DFT results

## Pd5Cl14 [P-1]
HSE results
computed energy band gap: 1.6 eV

## CuPO₃ [R32]
GGA-PBE results
magnetization M: 0.0 Bohr magnetons per atom

## BiOF [Cmcm]
r2SCAN+D4 results
volume: 14 Å³ per atom
experiment: BiOF (P4/nmm): volume = 14.66 Å³/atom (diffraction)

## Al₂(BO₃)F₃ [R32]
HSE results
computed minimum direct band gap: 7.11 eV

## RbGe₃AsS₅ [P1]
HSE results
computed minimum direct band gap: 2.13 eV

## Y₂Be₄O₇ [P4̄]
HSE results
computed energy band gap: 3.2 eV

## Hf₄Ta₂O₁₃ [Ima2]
r²SCAN results
E_form: -3.5 eV atom⁻¹

## Sc₂Al [I4/mmm]
r²SCAN results
remark: the magnetic order is undecided
magnetization M: 0.0 Bohr magnetons per atom